Compound & Symmetry & Case & Functional & Volume [Å³/atom] & experiment \\
\hline
bcc elemental iron & Im-3m & - & GGA-PBE & 11.4 & volume = 11.78 Å³/atom (diffraction) \\
GeSiO4 & P3 & P3-type order, 50% pairs of dissimilar atoms & rigid-ion Morse (force field) & 18.6 & - \\